r²SCAN run on L10 NiPt (space group P4/mmm), (100)-layered antiferromagnetic order finished: electronic DOS in a window of about ±0.4 eV centered on the Fermi energy = 1.258 states/eV per atom, max. atomic spin moment ms = 0.804 μB; vs experimental value: Ni0.5Pt0.5 (alloy, Fm-3m): ordered moment = 0.28 μB (for Ni, magnetic diffuse neutron scattering)
SevenNet-0 (machine-learned potential) run on Y₃InN₄ (space group R-3m) finished: bulk modulus B = 140 GPa
r²SCAN run on Cr3MoAs4 (space group P2/m) (remark: doubtful: it includes the strain energy of another functional's geometry) finished: heat of formation = -0.27 eV per atom
LDA run on LiAlTaP3 (space group Ama2), +1.5% shear strain between [001] and [010] finished: electronic DOS in a window of about ±0.4 eV centered on the Fermi energy = 0.301 states/eV per atom
mBJ run on ScAl3O6 (space group Cm), +3.6% biaxial strain in the (100) plane, other dimensions held finished: theoretical Eg^dir = 5.381 eV
GW (G0W0@PBE) run on BaAlSiH (space group P3m1), +2% biaxial strain parallel to (10-10) (remark: doubtful: the step to a band edge, which was taken from another method's bands, may not hold here) finished: theoretical band gap Eg = 1.04 eV
r²SCAN run on ordered Si₀.₂₅Ge₀.₇₅O₂ (space group C2) finished: theoretical Eg^dir = 4.476 eV
r²SCAN run on NdRh₃C (space group Pm-3m), +0.75% biaxial strain parallel to (001) finished: E_strained − E_unstrained = 1.319 meV/atom, mean in-plane stress (negative in compression) = 2.042 GPa
GGA-PBE run on CdBe₄Se₅ (space group I-4m2) finished: cell volume per atom = 19.5 Å3/atom
GGA-PBE run on LiYCu₄ (space group F-43m) finished: electronic DOS in a window of about ±0.2 eV centered on the Fermi energy = 0.630 states/eV per atom
HSE06@PBE run on GaBP₂ (space group R3m), uniaxial [0001] strain of -1% finished: theoretical Eg^dir = 2.062 eV
MACE-MPA-0 (machine-learned potential) run on CdCo5O6 (space group P3m1), at 8 GPa finished: cell volume per atom = 12.4 Å3/atom
LDA run on CsSb₂Se₆ (space group Fd-3m), using the CsW₂Se₆ cell parameters finished: electronic DOS in a window of about ±0.4 eV centered on the Fermi energy = 0.514 states/eV per atom
PET-OMat-S (machine-learned potential) run on GaInSb2 (space group P3m1) (remark: without LO-TO splitting) finished: ω_max(Γ) = 189 1/cm
GGA-PBE run on PdNiAuZn (space group F-43m) (remark: doubtful) finished: electronic DOS in a window of about ±0.2 eV centered on the Fermi energy = 0.550 states/eV per atom
MACE-MPA-0 (machine-learned potential) run on ordered PbS₀.₅Te₀.₅ (space group Pmm2), +1.5% biaxial strain parallel to (100) finished: E_strained − E_unstrained = 2.402 meV/atom, mean in-plane stress (negative in compression) = 0.762 GPa